Computed values

Calculations on a 2D form of alpha-TiCl3 (2 layers) with HSE06 hybrid DFT yield a maximum spin magnetic moment on a single atom of 0.918 μB.

Calculations on Heusler Ni2MnIn(110) (8.6 Å film) with DFT (PBE) (remark: doubtful: the result may have an error that comes from the set-up or the analysis) yield a maximum spin magnetic moment on a single atom of 3.735 μB.

With r2SCAN meta-GGA, we obtain for 6H-perovskite Ba3CaRu2O9 a maximum spin magnetic moment on a single atom of 1.317 μB.

With r2SCAN meta-GGA, we obtain for a sheet of CrSiTe3 (R-3) (2 layers) a maximum spin magnetic moment on a single atom of 3.001 μB.

Calculations on a 2D form of Cr2AsPS8 with DFT (PBEsol) yield a maximum spin magnetic moment on a single atom of 2.731 μB and a mixing energy relative to isostructural CrPS4 and CrAsS4 sheets of 3.750 meV atom⁻¹.

Calculations on stannite-type Cu2FeGeS4 with HSE06 hybrid DFT (remark: not the ground state) yield a maximum spin magnetic moment on a single atom of 3.369 μB. Experiment gives it an ordered moment of 3.5 μB (for Fe, 4.2 K, powder neutron diffraction).

With rev-vdW-DF2, we obtain for a sheet of CoNiBr4 (C2/m) (2 layers) a maximum spin magnetic moment on a single atom of 2.366 μB.

With r2SCAN meta-GGA, we obtain for MgCoGeO4 (Imma) a maximum spin magnetic moment on a single atom of 2.427 μB.